{"compound": "ordered GaTe0.5Se0.5", "space_group": "P63mc", "system": "nanosheet, 4 monolayers", "method": "r2SCAN+D3(BJ)", "remark": "doubtful", "electron effective mass [mₑ]": 0.16}
{"compound": "zincblende indium(III) arsenide", "experimental value": "shear modulus 28 GPa, Young's modulus 74 GPa, C11 83.3 GPa, C12 45.26 GPa (single crystal, 293 K), C44 39.6 GPa (single crystal, 300 K), Poisson's ratio 0.3", "method": "MACE-MPA-0 (machine-learned potential)", "VRH shear modulus G [GPa]": 20.47, "Young's modulus E in the Hill approximation [GPa]": 54.36, "elastic stiffness coefficient c11 [GPa]": 67.76, "elastic stiffness coefficient c12 [GPa]": 44.92, "elastic stiffness coefficient c44 [GPa]": 30.26, "Poisson's ratio from the Hill-averaged bulk and shear moduli": 0.328}
{"compound": "TlGaSe2 (thallium gallium diselenide)", "space_group": "I4/mcm", "method": "HSE06@PBE", "theoretical lowest direct band-gap energy E_dir [eV]": 0.625}
{"compound": "GaGdMg", "space_group": "P-62m", "system": "(10-10) surface plane, 18.8 Å thick", "method": "PBEsol", "remark": "doubtful", "density of electronic states g(E) within roughly 0.2 eV on either side of the Fermi level [states/eV per atom]": 0.647, "spin polarisation in the vicinity of the Fermi level [%]": -26.31}